Computed values

ordered TlCl₀.₅Br₀.₅ (#99) by LDA → bulk modulus 41 GPa
AlB₃N₄ (#44), at 0.5 GPa by PBE+D3(BJ) → longest N–X distance (X = first-shell neighbor) 1.568 Å, relative volume variation -1.692 %
GeSc₂Se₂Te₂ (#119), -0.75% biaxial strain in the (001) plane by PBEsol → lattice parameter along the a axis 5.556 Å, unit-cell parameter c 11.45 Å, ρ 5.410 g/cm³, average distance from each atom to its closest neighbor 2.762 Å, minimum first-shell coordination distance d_min of Sc 2.738 Å, longest Sc–X distance (X = first-shell neighbor) 2.825 Å
Ba₂O₆SnTi (#225), +2% biaxial strain in the (001) plane by PET-OMAD-S (machine-learned potential) → volume per atom 13.6 Å^3/atom
Au₃SbSn (#10) by PBE (remark: doubtful: it includes the strain energy of another functional's geometry) → formation enthalpy -0.04 eV per atom
InCu7O4 (C2/m) by HSE03 → calculated Eg 1.18 eV
Mn (#229) by r2SCAN → net spin moment 1.19 μ_B/atom
hcp Ir (P63/mmc), -1% biaxial strain in the (0001) plane by PBEsol (remark: without LO-TO splitting) → highest optical phonon frequency at Γ 203 cm^-1
S₄SnTa (#164) by PBE+D3(BJ) (remark: doubtful) → density of states N(E) averaged over approximately EF ± 0.4 eV 0.396 states/eV per atom
AsSbSe₂Te, sheet by HSE03 → calculated direct band gap 0.969 eV
Ge₄PbSi₃ (#38), +6.75% shear strain between [001] and [010] by PBE → average distance from each atom to its closest neighbor 2.449 Å, minimum first-shell coordination distance d_min of Si 2.377 Å, longest Si–X distance (X = first-shell neighbor) 2.602 Å
Fe₃Si (#194) by MACE-MPA-0 (machine-learned potential) → volume per atom 11.1 Å^3/atom [experiment: Fe3Si (Fm-3m): volume 11.24 Å³/atom (diffraction)]
ordered PbSnTe₀.₅S₀.₅Se (#123), +1.5% biaxial strain in the (100) plane by r2SCAN (remark: doubtful) → minimum first-shell coordination distance d_min of Pb 2.865 Å
Hf₃Se₂Te₄ (#156) by r2SCAN+rVV10 → density of states N(E) averaged over approximately EF ± 0.2 eV 0.174 states/eV per atom
thortveitite-type Mg2As2O7 (C2/m) by PBE → calculated direct band gap 3.051 eV
PtSi₄Ti (#22), at 20 GPa by LDA (VWN) → density of states N(E) averaged over approximately EF ± 0.2 eV 0.550 states/eV per atom